MS-B86bl run on SnPb₃CGe₃ (space group P3m1, no. 156) finished: computed energy band gap = 0.0 eV
DFT (r2SCAN) run on Y₄Se₃O₄ (space group Amm2, no. 38), in the La₄Se₃O₄ lattice (remark: doubtful: the k-mesh, or the interpolation on it, may be too coarse) finished: computed energy band gap = 0.5 eV
SOGGA run on BaMgCu2 (space group R3m) finished: computed energy band gap = 0.0 eV
hybrid DFT (HSE06) run on ordered Ga₀.₂₅Al₀.₇₅As₀.₅Sb₀.₅ (space group P3m1, no. 156), shear strain of +2.25% between the [0001] and [112̄0] directions finished: computed energy band gap = 0.4 eV
HISS run on HfCuZn₆ (space group P4/mmm, no. 123) finished: computed energy band gap = 0.0 eV
hybrid DFT (HSE06) run on LiTlCl₂ (space group Cmcm, no. 63) finished: computed energy band gap = 4.2 eV
hybrid DFT (HSE06) run on NbNi₂Ga (space group Immm, no. 71) finished: computed energy band gap = 0.0 eV [measured: NbNi2Ga (Heusler, Fm-3m): band gap 0 eV (a metal, no gap)]
PBEsol+D3(BJ) run on MgF2 (space group Pbcn) finished: computed energy band gap = 7.2 eV [measured: MgF2 (P42/mnm): band gap 12.4 eV (reflectance)]
AM05 run on HgBe₃Se₃Te (space group P3m1, no. 156) finished: computed energy band gap = 0.0 eV
hybrid DFT (HSE06) run on WTi3 (space group Cmmm) finished: computed energy band gap = 0.0 eV
hybrid DFT (HSE06) run on ScWN₃ (space group P2₁/m, no. 11) finished: computed energy band gap = 2.1 eV
hybrid DFT (HSE06) run on ordered Mg₀.₂₅Hg₀.₂₅Zn₀.₅S (space group R3m, no. 160), -1.2% equibiaxial strain in (0001) finished: computed energy band gap = 1.9 eV
PBEsol+DMFT run on RbCrS₂ (space group R3m, no. 160), -2% equibiaxial strain in (101̄0) finished: computed energy band gap = 1.5 eV
hybrid DFT (HSE06) run on ordered Hf₀.₇₅Ti₀.₂₅RhP (space group P4̄3m, no. 215), in the Hf₃TiRh₄As₄ lattice finished: computed energy band gap = 1.4 eV
PBEsol+DMFT run on CrCoSe2 (space group P-31m) finished: computed energy band gap = 0.0 eV
HISS+SOC run on TaPd2Al (space group P4/mmm), +2% biaxial strain in the (001) plane, other dimensions held finished: computed energy band gap = 0.0 eV
DFT (LDA) run on In₄BP₂As₃ (space group R3m, no. 160) finished: computed energy band gap = 0.0 eV
LC-ωPBE run on MgCu₂HfTe₄ (space group I4̄2m, no. 121), -2% equibiaxial strain in (001) finished: computed energy band gap = 6.1 eV
hybrid DFT (HSE06) run on Ga₂AlN₃ (space group P3m1, no. 156), at 5 gigapascals finished: computed energy band gap = 3.8 eV [measured: Ga2AlN3 (alloy, P63mc): band gap 4.09 eV (film, photoluminescence peak)]
DFT (r2SCAN) run on MgSnO3 (space group R-3c) finished: computed energy band gap = 3.0 eV [measured: MgSnO3 (phase not stated): optical gap 3.38 eV (film, direct allowed, spray-deposited from 1:1 Mg:Sn solution, annealed at 500 C, Tauc plot)]
hybrid DFT (HSE06) run on ordered HgS₀.₂₅Se₀.₇₅ (space group P4̄m2, no. 115) finished: computed energy band gap = 0.0 eV
hybrid DFT (HSE06) run on TiMg₂ (space group P6/mmm, no. 191) finished: computed energy band gap = 0.0 eV
HSE12 run on trigonal Se (space group P3121), at 2 GPa finished: computed energy band gap = 1.5 eV [measured: Se (P3121) at ambient pressure: band gap 1.8 eV (298 K)]
hybrid DFT (HSE06) run on CaLa₂SiN (space group P4/mmm, no. 123) finished: computed energy band gap = 0.0 eV
SCAN0 run on ordered In₀.₄Ga₀.₄Al₀.₂P (space group I4̄m2, no. 119) finished: computed energy band gap = 3.1 eV
hybrid DFT (HSE06) run on Sc₅SbBi₄ (space group Immm, no. 71) finished: computed energy band gap = 0.0 eV
RS-DDH run on Rb₂LiIrBr₆ (space group P3̄m1, no. 164), -1.2% equibiaxial strain in (112̄0) finished: computed energy band gap = 4.1 eV
DFT (LDA) run on SrCa5Te6 (space group C2/m) finished: computed energy band gap = 1.5 eV
DFT (r2SCAN) run on CoGe (space group Pnma, no. 62), -1% equibiaxial strain in (010) finished: computed energy band gap = 0.0 eV [measured: unstrained CoGe (P213): band gap 0 eV (metallic, no gap)]
vdW-DF-cx run on NaCuInGaTe₄ (space group I4̄, no. 82), in the AgCuInGaTe₄ lattice finished: computed energy band gap = 0.7 eV
DFT (LDA) run on CsRb₂Au₃ (space group P4/mmm, no. 123) finished: computed energy band gap = 0.3 eV
optPBE-vdW run on Cd₄Al (space group Immm, no. 71) finished: computed energy band gap = 0.0 eV